Simulation summary

According to DFT-HSE06, Li₄CdGe₂Te₃S₄ (C2) has a calculated band gap E_g of 2.82 eV.

At the HSEsol level, CdIn₃Ge₃SbO₁₄ (R3̄m) shows a calculated band gap E_g of 2.80 eV.

According to r2SCAN+rVV10, SbO(SO₄)F (P2₁/c) has a shear modulus μ of 28 GPa and a modulus of elasticity of 71 GPa.

According to r2SCAN+D4, W₆PoSe₆S₅ (P31m) has a magnetization M of 0.00 μ_B/atom.

According to r2SCAN+rVV10, Ru₂TeS₃ (R3) has a bulk modulus of 162 GPa.

At the RPBE level, the (10-11) surface of Ca2Pd3Ag14 (R-3m) (remark: on (10−11), C next to Pd, O to Ag and Ca) shows a RPBE activation energy for CO₂ dissociation from the gas phase of 1.09 eV, a dissociation barrier of adsorbed CO₂ (RPBE) of 1.55 eV, a RPBE transition-state energy for CO₂ dissociation of 1.09 eV and an E_ads(dissociated CO₂, adjacent fragments, RPBE) of 0.52 eV.

According to PBEsol, with faces that a learned potential relaxed and DFT didn't, Fe₈SnSe₁₈ (C2/c) has an E_f (5 nm NP, from slabs relaxed by MLIP, not DFT) of -0.305 eV per atom.

Experiment gives In2O3 (Ia-3) a band gap of 2.95 eV (ceramic, diffuse reflectance). According to DFT-HSE06, Rh2O3(II)-type diindium trioxide has a calculated band gap E_g of 2.48 eV.

According to r2SCAN+rVV10, the (21̄1̄2) surface plane of WSeS (tungsten sulfide selenide) (P31c) (remark: may be polar) has a surface energy of 1.19 J m⁻².

At the r2SCAN+rVV10 level, Ca2YAgTe4 (I4/mmm) shows a magnetization M of 0.00 μ_B/atom.

At the HSE06+MBD-FI (on r2SCAN+rVV10's structures) level, 1T-silicon ditelluride (scheme: MBD-FI, parts: layers) shows an E_exf (HSE06+MBD-FI) of 15.5 meV Å⁻².

According to DFT-r2SCAN, the HfTi₂Al(112) surface (I4/mmm) has a surface energy of 1.87 J m⁻².

At the HSE06, as a correction to r2SCAN+rVV10 level, the NiGaF₇(001) surface (Pmma) shows an ionization energy (HSE06) of 11.69 eV and an electron affinity χ calculated with HSE06 of 9.13 eV.

As measured, HfN (Fm-3m) has a formation enthalpy of -88.2 kcal/mol, or -1.91 eV/atom (B1, 298 K). According to DFT-PBEsol, delta-hafnium(III) nitride has a ΔE_f of -1.88 eV per atom.

At the r2SCAN+rVV10 level, SeO₂ (selenious anhydride) (Ama2) shows a calculated band gap E_g of 3.86 eV.

According to DFT-HSE06, GdTiO₃ (Pnma) has a calculated direct band gap of 2.06 eV, a density ρ of 7.13 g/cc and an energy above the convex hull of competing phases of -22 meV atom⁻¹.

According to DFT-r2SCAN, the LiBa₃Cu₂Se₂SF₃(100) surface (Pmmn) has a surface energy of 0.52 J m⁻².

According to r2SCAN+rVV10, the RuBi₂(001) surface (Pnnm) has a surface energy of 1.12 J m⁻².

According to DFT-r2SCAN, the Hf₂Zr₅B₄N₄(011̄8) surface (R3̄m) has a surface energy of 2.22 J m⁻².

At the DFT-r2SCAN level, the CuBeAlSiPN₅(130) surface (C222₁) shows an ionization potential (IP) of 4.97 eV.

At the r2SCAN+rVV10 level, Na₂Ca₂SiTe (R3̄m) shows a shear modulus μ of 20 GPa and a modulus of elasticity of 49 GPa.

At the DFT-r2SCAN level, the Au₇Zn(001) surface (I4/mmm) shows a surface energy of 0.98 J m⁻².

According to r2SCAN+U, Cu₂TiO₃ (Pccm) has a magnetization M of 0.00 μ_B/atom.

According to r2SCANh, BiCu₁₆Zn₇GaGe₇S₃₂ (P1) has a calculated band gap E_g of 1.39 eV.

According to r2SCAN+rVV10, Y₂BiO₂ (I4/mmm) has a cell volume per atom of 19.9 A^3/atom.

According to DFT-r2SCAN, Ti₄₇VGe₄₇B (Pm) has a ΔE_f of -0.61 eV per atom.

According to r2SCAN+rVV10, C₃S₂ (tricarbon disulfide) (Cmce) has a ΔE_f of 0.66 eV per atom.

According to DFT-r2SCAN, the Ca₆PbSiO₂(110) surface (Fm3̄m) (remark: on (110), N next to Ca, H to O) has a DFT-r2SCAN energy of side-by-side NH₃ dissociation products of -0.76 eV.

According to HSE06+D3, ScClF₂ (Pmmn) has a cell volume per atom of 17.5 A^3/atom.

According to DFT-r2SCAN, Sr3La5Al8O24 (Pm-3m) (remark: the magnetic order is undecided) has a magnetization M of 0.07 μ_B/atom.

At the DFT-r2SCAN level, the (011) surface of LiAlC (Pnma) shows a surface energy of 1.09 J m⁻².

According to r2SCAN+rVV10, the Gd₄IrTe₃(011̄8) surface (R3̄m) has a work function of 3.21 eV.